Compound  Space group  Case  Method  Remark  Result  measured
Ni$_4$GeSi$_3$  Pm  -  r2SCAN  -  density 6.64 g/cm³; energy above competing phases 23 meV/atom; cohesive energy 4.97 eV/atom; states at Fermi level 0.26 per eV per atom  -
BaTeO$_3$  P2$_1$/m  -  HSE06  -  theoretical band gap 3.87 eV  optical gap = 3.8 eV (from a Tauc plot for direct transitions, at an unstated temperature, by diffuse reflectance, on a powder)
GaNiNaF$_6$  R3  -  r²SCAN+U  -  magnetic moment 0.00 μB per atom  -
Na3UF7  P41  -  r²SCAN+U  the magnetic order is undecided  largest atomic moment 1.66 μB; magnetisation 0.14 T  -
LiCrVTe3  R3c  -  r²SCAN+rVV10  -  formation energy -0.68 eV per atom  -
Be$_2$EuLi$_2$Ge$_2$  R$\bar{3}$m  -  r²SCAN+rVV10  -  shear modulus 54.6 GPa; Young's modulus 124 GPa  -
CoAsO$_4$  I$\bar{4}$  -  r²SCAN+U  -  magnetic moment 0.00 μB per atom  -
VAg$_2$LiS$_4$  I$\bar{4}$  -  r2SCAN  -  magnetic moment 0.00 μB per atom  -
Ba2FeO3  P21/c  -  r²SCAN+U  -  theoretical band gap 2.91 eV  -
B2 MgNd  -  -  PBE  4f moments left out  magnetic moment 0.00 μB per atom  -
Na3Y3C2Cl4  P-3m1  -  r2SCAN  -  shear modulus 36 GPa; Young's modulus 89 GPa  -
Sr2FeO3  Immm  -  r²SCAN+U+rVV10  -  volume 14.8 Å³ per atom  -
SnK$_2$Br$_6$  P1  -  PBEsol  -  formation energy -1.14 eV per atom  SnK2Br6 (phase not stated): formation enthalpy = -1218 kJ/mol (298 K)
V5SiSb2  I4/mcm  -  r2SCAN  -  largest atomic moment 1.57 μB; magnetisation 0.00 T; size of the spin polarisation at Fermi level 0.0 %; lead of parallel spins over the best other order -54 meV per magnetic atom  -
GdMg8  P-3m1  -  PBE  -  bulk modulus 35 GPa  -
Ba6Mn2PdTe3O18  P-3m1  -  HSE06  -  magnetic moment 0.00 μB per atom  -
Ru$_3$ThSi$_2$  P6/mmm  -  r2SCAN  -  volume 16.4 Å³ per atom  -
ScCsBr$_3$  P6$_3$/mmc  -  r2SCAN  -  formation energy -1.94 eV per atom  -
MnO$_2$H  Pmn2$_1$  -  r²SCAN+rVV10  -  volume 8.6 Å³ per atom  MnO2H (Pnma): volume = 8.72 Å³/atom (diffraction)
Ca$_6$Sb$_3$As  R$\bar{3}$c  -  r²SCAN+rVV10  -  magnetic moment 0.00 μB per atom  -
OsTh$_2$N$_4$  I4/mmm  -  PBEsol  -  density 11.77 g/cm³; states at Fermi level 0.38 per eV per atom  -
V$_3$Cr$_2$Se$_6$  R$\bar{3}$  -  r2SCAN  -  density 5.72 g/cm³; energy above competing phases 10 meV/atom; cohesive energy 4.25 eV/atom  -
PdTlNaF$_6$  R3  transition: Néel  r²SCAN linear response  -  mean-field Néel temperature by linear response 47 K; Curie-Weiss temperature by linear response -116 K  -
BaCuBi  P63/mmc  -  PBE  -  formation energy -0.57 eV per atom  -
CoTeO$_3$  Pnma  double counting: following, kelvin: 600  PBEsol+DMFT at 600 K, paramagnetic  -  gap of the paramagnet by DMFT 3.7 eV; paramagnet's largest lasting local moment along one axis by DMFT 2.9 μB; largest instantaneous local moment along one axis by DMFT 2.90 μB  -
CrRh6SnC  F-43m  -  PBE  -  density 10.60 g/cm³; energy above competing phases 50 meV/atom; cohesive energy 5.62 eV/atom; states at Fermi level 1.04 per eV per atom  -
CuK$_2$F$_4$  Cmce  -  r2SCAN  the magnetic order is undecided  largest atomic moment 0.76 μB; magnetisation 0.11 T; lead of parallel spins over the best other order 0.0 meV per magnetic atom  -
Nb$_2$ScFeO$_8$  P2/c  -  r²SCAN+U  -  volume 11.3 Å³ per atom  -
AgNaCs$_2$Br$_6$  I4/mmm  -  HSEsol  -  theoretical least direct gap 1.03 eV; density 4.31 g/cm³; energy above competing phases 94 meV/atom  -
MnK$_2$Cl$_4$  P2$_1$/m  -  r²SCAN+U+rVV10  -  volume 28.7 Å³ per atom  -
GdLi$_3$Cl$_6$  C2  -  r²SCAN+rVV10  the magnetic order is undecided  largest atomic moment 6.94 μB; magnetisation 0.37 T; lead of parallel spins over the best other order 0.0 meV per magnetic atom  -
Pb2(IO3)F3  Aem2  -  r²SCAN+rVV10  -  formation energy -1.58 eV per atom  -